DFT results

Rb2AgVS4 [Fddd] by LAK => cell length a 5.960 Å, lattice constant b 13.495 Å, unit cell dimension c 23.013 Å; vs measured: a = 5.82, b = 13.359, c = 23.184 Å (diffraction, on the paper's own axes)
YCo3B2 [P6/mmm] by vdW-DF3-opt2 => cell length a 4.963 Å, unit cell dimension c 3.013 Å; vs measured: a = 5.033, c = 3.037 Å (polycrystal, powder XRD)
CrB-type ZrPt by HSEsol => cell length a 3.359 Å, lattice constant b 10.337 Å, unit cell dimension c 4.275 Å
Ba3P3O10Cl [Pca21] by r2SCANh => cell length a 14.243 Å, lattice constant b 5.600 Å, unit cell dimension c 14.173 Å; vs measured: a = 14.277, b = 5.597, c = 14.159 Å (293 K, diffraction, on the paper's own axes)
ceria (CeO2) [Fm-3m] by revPBE+D3 => cell length a 5.434 Å; vs measured: a = 5.411 Å (fluorite, powder, after six TPR/OSC redox cycles, XRD)
lithium azide [C2/m] by optB88-vdW => cell length a 5.542 Å, lattice constant b 3.286 Å, unit cell dimension c 4.878 Å, β 105.08 °; vs measured: a = 5.627, b = 3.319, c = 4.979 Å (on the paper's own axes)
CsCl-type MgAg by HSE06+D3 => cell length a 3.244 Å; vs measured: a = 3.32 Å (B2)
B2 ScIr [Pm-3m] by r2SCAN0 => cell length a 3.198 Å; vs measured: a = 3.205 Å (CsCl type)
antifluorite Na2Se [Fm-3m] by r²SCAN => cell length a 6.781 Å; vs measured: a = 6.81 Å (fluorite, X-ray diffraction)
wurtz-stannite Cu2CdSiS4 by optB88-vdW => cell length a 7.665 Å, lattice constant b 6.491 Å, unit cell dimension c 6.292 Å; vs measured: a = 7.609, b = 6.481, c = 6.249 Å (single crystal, 296 K, single-crystal XRD, on the paper's own axes)
orthorhombic cesium lead bromide [Pnma] by LAK (remark: it relaxed far from the starting structure) => cell length a 8.625 Å, lattice constant b 11.884 Å, unit cell dimension c 8.050 Å; vs measured: a = 8.258 Å (powder XRD, on the paper's own axes)
Li2TiGeO5 [P4/nmm] by PBE+D3 => cell length a 6.623 Å, unit cell dimension c 4.424 Å; vs measured: a = 6.611, c = 4.437 Å (X-ray powder diffraction)